PET-OMAD-S (machine-learned potential) predicts that wurtzite MgO [P63mc] (remark: without LO-TO splitting) has a highest zone-center phonon frequency of 525 cm-1. Experiment gives MgO (rocksalt, Fm-3m) a highest zone-centre phonon of 401 cm⁻¹ (powder, IR absorption).
RPBE predicts that an ultrathin sheet of SbVTe4 (remark: doubtful: it includes the strain energy of another functional's geometry) has a formation energy of -0.18 eV/atom.
PBEsol gives MnFeGa4O8 [F-43m] (-1.2% [110] uniaxial strain) (remark: not the ground state) a net magnetic moment of 0.65 μB/atom.
LDA predicts that ScRuGe [P-62m] (-3.6% biaxial strain in the (0001) plane) has an energy relative to the unstrained cell of 33.27 meV/atom and a mean in-plane stress, positive in tension of -9.744 GPa.
MS2 predicts that TaNbC2 [C2] has a density of states within about 0.4 eV of the Fermi level of 0.327 states/eV per atom.
r2SCAN gives Na2CdSe2O6 [R-3m] a density of 4.253 g/cm³, a mean distance to the nearest neighbour of 1.890 Å, a lattice constant a of 5.607 Å, a lattice constant c of 17.74 Å and a mean distance from the Na site to its 9 nearest neighbours of 2.803 Å.
PBEsol predicts that MnRuP2 [P21/m] (-1.5% (100) biaxial strain) has a lattice constant a of 5.505 Å, a lattice constant b of 2.909 Å, a lattice constant c of 5.938 Å, a density of 7.612 g/cm³, a mean distance to the nearest neighbour of 2.276 Å and a shortest distance from Mn to its first shell of neighbours of 2.250 Å.
PBE predicts that NbMoSi4 [Cmmm] has a formation energy of -0.47 eV/atom.
MACE-MPA-0 (machine-learned potential) predicts that FeAu2Ni [P4/mmm] (remark: not the ground state) has a lowest optical phonon at the zone centre (negative if imaginary) of 78.44 cm⁻¹.
PBEsol gives a sheet of BP a mean distance to the nearest neighbour of 1.849 Å, a height between the outermost atoms of 0.000 Å, a lattice constant a of 3.203 Å and a mean distance from the P site to its 3 nearest neighbours of 1.849 Å.
PET-OMAD-S (machine-learned potential) predicts that tantalum mononitride (TaN) [P63/mmc] has a bulk modulus of 316 GPa. Experiment gives TaN (phase not stated) a bulk modulus of 288 GPa.
PBEsol0 gives CaFCl [P4/nmm] (+1.5% biaxial strain in the (001) plane, other dimensions held) a calculated smallest direct gap of 7.870 eV.
GLLB-SC gives ordered Mg0.5Cd0.5Te [P3m1] (external pressure of 4 GPa) a mean electron effective mass of 0.15 m_e.
PBEsol gives La3ScIn4 [I4mm] a formation energy of -0.49 eV/atom.
PBE predicts that a sheet of GeO has an electron affinity of 2.83 eV.
optB86b-vdW gives PdSb3 [Im-3] a density of states within about 0.4 eV of the Fermi level of 0.483 states/eV per atom.
PBE gives Pb2CuO3 [Immm] a volume of 15.6 Å³/atom.
MACE-MPA-0 (machine-learned potential) gives lithium niobite (LiNbO2) (-0.5% (0001) biaxial strain) a volume of 10.1 Å³/atom. In the lab, unstrained LiNbO2 (P63/mmc) shows a volume of 9.66 Å³/atom (diffraction).
HSE06@PBE predicts that YGaAlN3 [Cm] (uniaxially strained by +3% along [100], zero transverse strain) has a calculated smallest direct gap of 3.756 eV.
r2SCAN gives Ba3SrTi2O8 [Amm2] (remark: doubtful) a mean electron effective mass of 0.70 m_e.
SevenNet-l3i5 (machine-learned potential) gives AlVSi2S2 [P4mm] a bulk modulus of 89 GPa.
SevenNet-l3i5 (machine-learned potential) gives SiGe [P63/mmc] a formation energy of 0.26 eV/atom.
PBE gives cubic strontium titanium oxide a volume of 12.2 Å³/atom. Measurements on it find a volume of 11.85 Å³/atom (diffraction).
PBE gives TaW4CN4 [P-6m2] a volume of 10.5 Å³/atom.